Simulation summary

compound & symmetry & system & experimental value & theory & remark & net magnetization [μB/atom] \\
\hline
CoLiCl$_{3}$ & Cmc2$_{1}$ & AFM, alternating (001) planes & - & r2SCAN+D3(BJ) & - & 0.00 \\
NpH2 & Fm-3m & +0.8% biaxial strain in the (001) plane & - & r²SCAN & not the ground state & 1.23 \\
Ni$_{7}$Si & Fm$\bar{3}$m & - & - & LDA & - & 0.26 \\
C$_{12}$H$_{10}$CuN$_{12}$ & P$\bar{1}$ & -1.5% biaxial strain parallel to (001) & - & PBE0-1/3 & - & 0.03 \\
Pu3Al & P4mm & - & - & r2SCAN-L & - & 0.00 \\
BiFeO$_{3}$ & Pm$\bar{3}$m & - & BiFeO3 (perovskite): saturation moment per atom = 0.01 μB (in a saturating field, 5 K, weak ferromagnetism of canted antiferromagnet, epitaxial film, SQUID magnetometry) & r²SCAN & not the ground state & 0.00 \\
Li14MnCuO9 & P3 & +2% biaxial strain in the (0001) plane & - & r²SCAN & doubtful: the cells may be in different spin or electronic states, so their differences needn't come from the stated change & 0.22 \\
SnCo$_{4}$Fe$_{8}$Ge$_{3}$ & P$\bar{4}$3m & - & - & HISS & - & 1.89 \\
AuAlMn$_{2}$ & P4/mmm & - & - & r²SCAN & - & 1.72 \\
PtNiFe$_{6}$N$_{2}$ & P4/mmm & P4/mmm site ordering, fraction of unlike pairs = 33% & - & HSE06 & - & 1.85 \\
CoYF$_{6}$ & R$\bar{3}$ & fixed InCoF$_{6}$ cell & - & HSE06 & - & 0.50 \\
Ni$_{2}$Fe$_{3}$ & P$\bar{3}$m1 & - & Fe0.6Ni0.4 (alloy, Fm-3m): saturation moment per atom = 1.78 μB (magnetisation) & mBEEF & - & 2.11 \\
Pd$_{3}$Cr & I4/mmm & under 7.5 GPa pressure & - & LAK & - & 0.84 \\
V$_{5}$S$_{4}$Se$_{6}$ & P3m1 & fixed Sn$_{5}$S$_{4}$Se$_{6}$ cell & - & r2SCAN+D3(BJ) & - & 0.38 \\
eta-manganese(II) nitride & I4/mmm & ferromagnetic & - & OFR2 & - & 1.91 \\
Cr2O3 & Immm & spins parallel & - & HISS & - & 1.20 \\